Calculated properties

Crystal & Space group & System & Method & Result & experiment \\
\hline
HfS2 (hafnium disulfide) & P2_1/c & - & DFT-PBEsol & density 6.929 g/cc; mean nearest-neighbour distance 2.510 Å; cell parameter a 5.976 Å; lattice parameter b 6.305 Å; cell parameter along the c axis 6.247 Å; angle β between the conventional lattice vectors a and c 98.85 ° & HfS2 (P-3m1): density = 6.03 g/cm³ \\
marcasite ruthenium diphosphide & - & - & DFT-PBEsol & cell parameter a 5.102 Å; lattice parameter b 5.869 Å; cell parameter along the c axis 2.862 Å; density 6.318 g/cc; mean nearest-neighbour distance 2.270 Å & a = 5.117, b = 5.891, c = 2.871 Å (diffraction, on the paper's own axes), density = 6.26 g/cm³ (loellingite, 298 K) \\
GaAs (gallium arsenide) & - & +4.5% biaxial strain in the (001) plane & DFT-PBEsol & B0 55 GPa & unstrained GaAs (zincblende, F-43m): bulk modulus = 75.5 GPa (300 K) \\
NbSb2 (niobium diantimonide) & C2/m & - & optB88-vdW & DOS within ~0.2 eV of EF 0.147 states/eV per atom & - \\